DFT results

formula & space group & method & remark & result & measured \\
\hline
monoclinic BaO$_{11}$Ti$_{5}$ & P2$_{1}$/c & GGA-PBE & - & a-axis lattice constant 7.615 angstrom; unit cell dimension b 14.215 angstrom; lattice parameter c 10.032 angstrom; angle between the a and c axes 130.35 degrees & - \\
triclinic Br$_{5}$Nb & P-1 & B3LYP & it relaxed far from the starting structure & a-axis lattice constant 11.124 angstrom; unit cell dimension b 11.681 angstrom; lattice parameter c 14.066 angstrom; angle between the b and c axes 113.88 degrees; angle between the a and c axes 89.30 degrees; unit cell angle ∠(a, b) 116.68 degrees & - \\
γ-CuTi-type AgZr & - & LAK & - & a-axis lattice constant 3.543 angstrom; lattice parameter c 6.818 angstrom & a = 3.468, c = 6.603 Å (diffraction) \\
hexagonal LuMnO$_{3}$ & P6$_{3}$cm & LDA & - & a-axis lattice constant 5.865 angstrom; lattice parameter c 11.286 angstrom & a = 6.045, c = 11.394 Å \\
NaCl-type HLi & - & SCAN & - & a-axis lattice constant 4.009 angstrom & a = 4.071 Å (rock-salt, single crystal, 298 K, deuteride, 6LiD isotopic composition, x-ray diffraction) \\
orthorhombic S$_{2}$Si & Ibam & MS2 & - & a-axis lattice constant 6.033 angstrom; unit cell dimension b 10.123 angstrom; lattice parameter c 5.588 angstrom & a = 5.564 Å (structure determination, on the paper's own axes) \\
Cu2ZnSnSe4 & I-42m & r²SCAN+D3 & - & a-axis lattice constant 5.656 angstrom; lattice parameter c 11.353 angstrom & a = 5.688, c = 11.341 Å (stannite, 300 K) \\
fluorite O$_{2}$Th & - & B3LYP & - & a-axis lattice constant 5.642 angstrom & a = 5.57 Å (fluorite type) \\
orthorhombic B$_{2}$Os & - & BLYP & - & a-axis lattice constant 2.931 angstrom; unit cell dimension b 4.745 angstrom; lattice parameter c 4.132 angstrom & a = 4.685, b = 2.873, c = 4.077 Å (orthorhombic, powder XRD, on the paper's own axes) \\
orthorhombic CuRb$_{2}$S$_{4}$V & Fddd & r²SCAN & - & a-axis lattice constant 5.425 angstrom; unit cell dimension b 13.437 angstrom; lattice parameter c 23.604 angstrom & a = 5.448, b = 13.31, c = 23.431 Å (X-ray diffraction, on the paper's own axes) \\
rhombohedral I$_{3}$Sb & R-3 & HSE06+D3 & - & a-axis lattice constant 7.286 angstrom; lattice parameter c 20.183 angstrom & a = 7.466 Å (BiI3 type) \\
monoclinic Cl$_{4}$W & C2/m & HSE06+D3 & - & a-axis lattice constant 11.686 angstrom; unit cell dimension b 6.390 angstrom; lattice parameter c 8.050 angstrom; angle between the a and c axes 131.21 degrees & a = 11.782, b = 6.475, c = 8.062 Å (single crystal, single-crystal X-ray diffraction, on the paper's own axes) \\
cubic CeS & Fm-3m & revPBE+D3 & - & a-axis lattice constant 5.589 angstrom & a = 5.778 Å \\
BaEr2ZnO5 & Pnma & PBE0 & - & a-axis lattice constant 12.219 angstrom; unit cell dimension b 5.657 angstrom; lattice parameter c 7.015 angstrom & a = 12.303, b = 5.697, c = 7.048 Å (diffraction, on the paper's own axes) \\
perovskite CaCl$_{3}$Cs & - & revPBE & - & a-axis lattice constant 5.573 angstrom & a = 5.399 Å (cubic perovskite, 260 K, neutron powder diffraction) \\
tetragonal BaC$_{2}$ & I4/mmm & r²SCAN0 & - & a-axis lattice constant 4.371 angstrom; lattice parameter c 7.229 angstrom & a = 4.41 Å (tI6) \\